DFT-PBE run on AgZr₂ (Cmcm) finished: mass density = 7.644 g/cm^3, ⟨dNN⟩ = 3.035 Å, a-axis lattice constant = 4.270 Å, lattice parameter b = 13.64 Å, unit cell dimension c = 4.332 Å
DFT-r2SCAN run on BaCaTi₂O₆ (Pmm2) (remark: doubtful: it includes the strain energy of another functional's geometry) finished: E_f = -3.41 eV per atom
DFT-PBE run on rutile TiO2 (P42/mnm), -1.5% biaxial strain in the (001) plane finished: V/N = 10.4 A^3/atom; vs measured: unstrained TiO2 (P42/mnm): volume 10.40 Å³/atom (diffraction)
PET-OMAD-S (machine-learned potential) run on InGaSb₂ (Cm), (100) in-plane biaxial strain of -2.4% finished: V/N = 30.4 A^3/atom
DFT (LDA) run on TiS2 (P-3m1) finished: DOS at EF = 0.207 states/eV per atom, mean magnitude of the group velocity on the Fermi surface = 3.742 10⁵ m/s
DFT (LDA) run on Zr₃In₂Ga₃ (P6̄m2) finished: DOS within ~0.2 eV of EF = 0.591 states/eV per atom
r2SCAN+rVV10 run on GeC₃ (Imm2) finished: V/N = 8.7 A^3/atom
DFT-PBE run on CeCuBi (F-43m), on the lattice of CePdBi finished: ⟨dNN⟩ = 2.972 Å, Cu-site bond length averaged over the 8 nearest neighbours = 2.972 Å
DFT-PBEsol run on B2 AlRh (Pm-3m), on the lattice of FeRh finished: direction-averaged ρλ = 16.84 10⁻¹⁶ Ω m², Voigt-Reuss-Hill Poisson ratio ν_VRH = 0.302, speed of sound (longitudinal, polycrystalline) = 6.514 km/s, S-wave velocity of the polycrystalline material = 3.472 km/s, ΘD (elastic) = 489.1 K
DFT-PBE run on PbSnCl₄, atomically thin sheet, +2% uniaxial strain along the shortest lattice vector finished: lateral strain ε_lat (in-plane) = -0.540 %
DFT-PBEsol run on Cd2Zn2S3Se (P3m1), +1.5% biaxial strain in the (0001) plane finished: (0001) out-of-plane strain = -1.108 %
DFT-PBE run on HfWTe₂Se₂, atomically thin sheet (remark: doubtful) finished: E_vac − EF = 4.84 eV
MACE-MPA-0 (machine-learned potential) run on YLuO3 (Pm-3m) finished: V/N = 14.8 A^3/atom
DFT-r2SCAN run on KLaZr₂O₆ (P4/mmm) finished: calculated smallest valence-to-conduction band gap at the same k-point = 3.820 eV
DFT-PBEsol run on Au₂In₆Pb (P3̄m1) finished: V/N = 25.8 A^3/atom
MACE-MPA-0 (machine-learned potential) run on Pd₃Fe (Pm3̄m), constrained to the Ni₃Fe lattice finished: speed of sound (longitudinal, polycrystalline) = 7.866 km/s, S-wave velocity of the polycrystalline material = 3.698 km/s, ΘD (elastic) = 554.5 K
vdW-DF run on Cu₃In (P3̄m1) finished: mean magnitude of the group velocity on the Fermi surface = 9.699 10⁵ m/s
DFT-r2SCAN run on scheelite-type ThGeO₄, (001) biaxial strain, ε∥ = +1.5%, ε⊥ = 0 (remark: without LO-TO splitting) finished: highest Γ-point phonon frequency = 747 cm^-1
DFT-r2SCAN run on Sn2Si4C5Ge (P3m1), +3.6% biaxial strain in the (10-10) plane, other dimensions held finished: ⟨dNN⟩ = 2.017 Å, smallest first-neighbour distance of carbon = 1.905 Å, longest C–X distance (X = first-shell neighbor) = 2.298 Å
DFT (LDA) run on cubic perovskite SrZrO₃, external pressure of 5 GPa finished: V/N = 13.4 A^3/atom; vs measured: SrZrO3 (Pnma) at ambient pressure: volume 13.79 Å³/atom (diffraction)
DFT-PBEsol run on Cu2InAlS4 (P-3m1) finished: arithmetic mean of the Voigt and Reuss shear moduli = 17.35 GPa, E_Hill = 48.25 GPa, c11 = 92.16 GPa, c12 = 37.52 GPa, c13 = 54.62 GPa
DFT-PBEsol run on BC8 Sn finished: mass density = 6.325 g/cm^3, ⟨dNN⟩ = 2.843 Å, a-axis lattice constant = 7.930 Å, Sn-site bond length averaged over the 4 nearest neighbours = 2.844 Å; vs measured: Sn (white tin, I41/amd): density 7.3 g/cm³ (293 K)
DFT-PBE run on FeNi₃Si₂ (P3̄m1) finished: V/N = 11.0 A^3/atom
DFT-PBEsol run on Fe4Co (Fmmm) finished: a-axis lattice constant = 2.795 Å, lattice parameter b = 3.965 Å, unit cell dimension c = 19.84 Å, mass density = 8.530 g/cm^3, ⟨dNN⟩ = 2.419 Å, smallest first-neighbour distance of cobalt = 2.415 Å
DFT-PBE run on In3Al (P-6m2) finished: E_f = 0.11 eV per atom
DFT (LDA) run on rock salt ZnS (Fm3̄m) (remark: without LO-TO splitting) finished: highest Γ-point phonon frequency = 113 cm^-1; vs measured: ZnS (F-43m): highest zone-centre phonon 277 cm⁻¹ (Raman scattering at room temperature)
DFT-r2SCAN run on LaSr₄ (R3̄m) finished: V/N = 51.7 A^3/atom
PET-OMat-S (machine-learned potential) run on Nb₃IrSi₄ (Pm) (remark: without LO-TO splitting) finished: highest Γ-point phonon frequency = 407 cm^-1
DFT-PBEsol run on ZrN (P6₃/mmc), -1% uniaxial deformation along [0001] finished: wavenumber of the lowest-lying optical phonon at the Brillouin zone centre (negative if imaginary) = 183.2 cm^-1
GFN1-xTB (tight binding) run on Ga6Al2NP7 (Pm), +1.6% biaxial strain in the (100) plane finished: total energy per atom referenced to zero strain = 4.542 meV per atom, mean biaxial stress (tension positive) = 2.110 GPa
DFT-PBEsol run on Ca₂AuAgSb₄ (P4̄m2) finished: E_f = -0.54 eV per atom
DFT-PBE run on hexagonal close-packed Pd finished: V/N = 15.4 A^3/atom; vs measured: Pd (Fm-3m): volume 14.71 Å³/atom (diffraction)